DFT results

As measured, GaSe (P-6m2) has a thermal conductivity of 2 W/(m K) (single crystal, along c, 300 K, read from curves of Guseinov & Rasulov 1966). With rVV10, we obtain for γ′-GaSe [R-3m] (remark: doubtful) a lattice thermal conductivity along the c axis at 300 K of 1.992 W/(m K).

Calculations on the indium aluminum nitride In2AlN3 [P-3m1, trigonal] (pressurized to 9 GPa) with DFT-LDA yield a calculated band gap of 1.43 eV.

With DFT (PBEsol), we obtain for antifluorite K2S (under uniaxial strain of +2% in the [111] direction) (remark: without LO-TO splitting) a highest zone-center phonon of 167 cm⁻¹.

Calculations on FeOSe2Y [C2/m, monoclinic] with HISS (remark: doubtful: the cell isn't fully relaxed) yield a volume of 16.8 Å³ per atom.

With PET-OMat-S (machine-learned potential), we obtain for the calcium iridium cadmium carbide Ca2IrCdC [P4/mmm, tetragonal] a formation energy of -0.34 eV per atom.

Calculations on C6Si5W [P3m1, trigonal] with r2SCAN meta-GGA yield a density of states within about 0.4 eV of the Fermi level of 0.163 states/eV per atom.

Calculations on Ti6In2ON [Fm-3m] with LDA (VWN) yield a density of states within about 0.4 eV of the Fermi level of 1.225 states/eV per atom and a largest spin moment on one atom of 0.000 μB.

When B2Os (Pmmn) at ambient pressure is measured, the volume is 9.14 Å³/atom (diffraction). Calculations on orthorhombic B2Os [Pmmn, orthorhombic] (pressurized to 3 GPa) with HSE06 hybrid DFT yield a volume of 9.0 Å³ per atom.

Calculations on CdMgSe2 [P4/mmm] (on the lattice of CdMgS2) with r2SCAN meta-GGA yield a lowest optical phonon at the zone centre (negative if imaginary) of 51.57 cm⁻¹.

With DFT-LDA, we obtain for intermetallic Sc2CdGa [Fm-3m, cubic] a lowest optical phonon at the zone centre (negative if imaginary) of 133.4 cm⁻¹.

Calculations on Ba4GeS5 [I4] with DSH yield a calculated smallest direct gap of 3.530 eV.

Calculations on intermetallic Sc3Pd2Zn [P4/mmm, tetragonal] with optB88-vdW yield a formation energy of -0.77 eV per atom.